DFT results

DFT-r2SCAN run on Cd3STeSe (space group No. 8) finished: CBM effective mass = 0.11 m_0
r²SCAN+D4 run on ZnSrO2 (space group No. 166), +1% biaxial strain in the (10-10) plane finished: calculated min. direct gap = 3.410 eV; vs measured: ZnSrO2 (Pnma): band gap 3.95 eV (nanostructure, optical absorption edge)